First-principles data

formula & space group & system & experiment & functional & remark & result \\
\hline
ordered Hf$_{0.5}$Zr$_{0.5}$N & P4/mmm, tetragonal & tantalum-on-hafnium substitution, on 1 of 8 sublattice sites & - & SevenNet-l3i5 (machine-learned potential) & - & substitutional energy 1.64 eV \\
HgP$_{4}$ & P2$_{1}$/c, monoclinic & (010)-oriented surface, d$_{slab}$ = 7.8 Å & - & r²SCAN & - & calculated band gap 0.63 eV \\
ordered GeTe$_{0.5}$Se$_{0.5}$ & Pmc2$_{1}$, orthorhombic & - & - & GLLB-SC & - & calculated band gap 0.79 eV \\
C14 Laves phase TiFe2 & P63/mmc & (10-10) surface, 11.9 Å film & - & EAM (force field) & - & surface energy σ 1.94 J/m2 \\
ordered Al$_{0.5}$Ga$_{1.5}$O$_{3}$ & Cm, monoclinic & - & - & PBEsol & - & V/N 10.2 Å3/atom \\
Li$_{2}$PdO$_{2}$ & Immm, orthorhombic & (010)-oriented surface, d$_{slab}$ = 7.6 Å & - & revPBE & doubtful: it includes the strain energy of another functional's geometry & surface energy σ 0.53 J/m2 \\
LiMg$_{2}$Ag$_{3}$ & P-3m1, trigonal & - & - & MACE-MPA-0 (machine-learned potential) & - & G$_{VRH}$ 17.95 GPa; Hill Young's modulus E$_{H}$ 47.85 GPa; Γ-point frequency of the computational cell's topmost phonon branch 290.6 1/cm; energy relative to the composition-weighted average of MgAg and LiAg in their Pm-3m forms -4.383 meV per atom; ν (Hill average) 0.333; polycrystalline longitudinal elastic wave velocity v$_{l}$ 3.497 km/s \\
CoAl2 & I4/mmm & - & - & PBE & - & bulk modulus K 142 GPa \\
Ga2AlAs3 & Pm & - & - & PET-OMat-S (machine-learned potential) & - & enthalpy of formation -0.38 eV atom⁻¹ \\
ordered Sn$_{0.2}$Ge$_{0.8}$Te & Cm, monoclinic & - & - & PBE & doubtful: the gap is so narrow that the bands may be inverted & direction-averaged hole mass m$_{h}$ (harmonic mean) 0.066 m0 \\
CaMgSi (calcium magnesium silicide) & Pnma, orthorhombic & (010)-oriented surface, d$_{slab}$ = 11.0 Å & bulk CaMgSi (Pnma): band gap = 0.26 eV (photoemission) & PBE & doubtful: the gap is so narrow that the bands may be crossed or inverted & calculated smallest valence-to-conduction band gap at the same k-point 0.296 eV \\
Mg$_{2}$Zn & I4/mmm, tetragonal & (101)-oriented surface, d$_{slab}$ = 6.2 Å & - & PBE & - & average nearest-neighbor distance ⟨d$_{NN}$⟩ 2.830 Å; film thickness measured between the outermost atomic centers 5.066 Å; shortest nearest-neighbor distance 2.823 Å \\
Ga$_{2}$Al$_{2}$GeO$_{8}$ & C2/m, monoclinic & neutral oxygen vacancy (next to 1 Ga and 2 Ge), relative to the pure elements, supercell of 26 atoms & - & vdW-DF-cx & doubtful: it includes the strain energy of another functional's geometry & formation energy E$_{f}$ 4.40 eV \\
Au2TlGa3 & Fmm2 & - & - & PBE+D3(BJ) & doubtful: it includes the strain energy of another functional's geometry & enthalpy of formation -0.04 eV atom⁻¹ \\
LiPd$_{2}$Sn & Fm-3m, cubic & (110)-oriented surface, d$_{slab}$ = 8.9 Å & - & r²SCAN & - & density of electronic states g(E) within roughly 0.2 eV on either side of the Fermi level 0.377 states/eV per atom \\
Ba3CaTi4O12 & Im-3m & - & - & rigid-ion Morse (force field) & - & bulk modulus K 165 GPa \\
Y$_{2}$O$_{3}$ (yttrium oxide) & R-3c, rhombohedral & (0001)-oriented surface, d$_{slab}$ = 5.0 Å & Y2O3 (Ia-3): electron affinity = 1.84 eV & PBEsol & - & electron affinity χ 1.28 eV \\
VMoCo$_{2}$Ni$_{2}$ & C2, monoclinic & - & - & PET-OMat-S (machine-learned potential) & - & bulk modulus K 220 GPa \\
K$_{4}$PbO$_{4}$ & P-1, triclinic & - & volume = 20.79 Å³/atom (diffraction) & r²SCAN+rVV10 & - & V/N 20.6 Å3/atom \\
GeSb$_{2}$Se$_{2}$Te$_{2}$ & R-3m, rhombohedral & (0001)-oriented surface, d$_{slab}$ = 13.0 Å & - & PBE & - & electron affinity χ 3.59 eV \\
ordered HgS$_{0.5}$Te$_{0.5}$ & P3m1, trigonal & cadmium-on-mercury substitution (next to 1 S and 3 Te), on 1 of 18 sublattice sites & - & PBEsol & - & lattice parameter a 4.379 Å; unit-cell edge length c 7.211 Å; average nearest-neighbor distance at the 4-coordinate dopant site 2.704 Å; relative change in mean atomic volume -0.103 % \\
ordered Si$_{0.75}$Ge$_{0.25}$O$_{2}$ & P3m1, trigonal & - & - & r²SCAN+D3(BJ) & - & enthalpy of formation -2.64 eV atom⁻¹ \\
MoSiC$_{2}$ & P-4m2, tetragonal & - & - & r²SCAN & - & density of electronic states g(E) within roughly 0.4 eV on either side of the Fermi level 0.640 states/eV per atom \\
YSc$_{5}$N$_{6}$ & P2/m, monoclinic & neutral nitrogen vacancy (site 3 of 4), relative to the pure elements, supercell of 24 atoms & - & BLYP & doubtful: it includes the strain energy of another functional's geometry & formation energy E$_{f}$ 3.48 eV \\
CdH$_{2}$ & Fm-3m, cubic & (111)-oriented surface, d$_{slab}$ = 14.6 Å & - & r²SCAN & doubtful: the cells may differ in a second way, such as a distortion that only some of them made, so their differences needn't come from the stated change & film thickness measured between the outermost atomic centers 13.52 Å; shortest nearest-neighbor distance 1.765 Å \\
Ta$_{2}$Nb$_{4}$C$_{3}$ & P-3m1, trigonal & - & - & PBEsol & - & density of electronic states g(E) within roughly 0.4 eV on either side of the Fermi level 0.428 states/eV per atom \\
L11 NiCu & - & (10-10)-oriented surface, d$_{slab}$ = 4.3 Å & - & MACE-MPA-0 (machine-learned potential) & - & surface energy σ 1.87 J/m2 \\
RuIr & P-6m2, hexagonal & (11-20)-oriented surface, d$_{slab}$ = 8.1 Å & - & PBEsol & - & average nearest-neighbor distance ⟨d$_{NN}$⟩ 2.569 Å; film thickness measured between the outermost atomic centers 6.527 Å; shortest nearest-neighbor distance 2.568 Å \\
Fe$_{2}$CoNi & P4/mmm, tetragonal & - & - & MACE-MPA-0 (machine-learned potential) & without LO-TO splitting & highest-frequency Γ mode without LO–TO splitting 248 1/cm \\
Cu$_{2}$NiSn & Pmmn, orthorhombic & (100)-oriented surface, d$_{slab}$ = 6.4 Å & - & PW91 & - & WF 4.45 eV \\
L12 ScPd$_{3}$ & - & (111)-oriented surface, d$_{slab}$ = 6.8 Å & - & PBEsol & - & average nearest-neighbor distance ⟨d$_{NN}$⟩ 2.749 Å; film thickness measured between the outermost atomic centers 4.501 Å; shortest nearest-neighbor distance 2.730 Å \\
alpha-tungsten monoboride & - & - & a = 3.1, c = 17 Å (tetragonal), density = 15.2 g/cm³ (298 K) & PBE & - & lattice parameter a 3.144 Å; unit-cell edge length c 17.00 Å; density 15.39 g/cm^3; average nearest-neighbor distance ⟨d$_{NN}$⟩ 2.112 Å; shortest nearest-neighbor distance 1.895 Å \\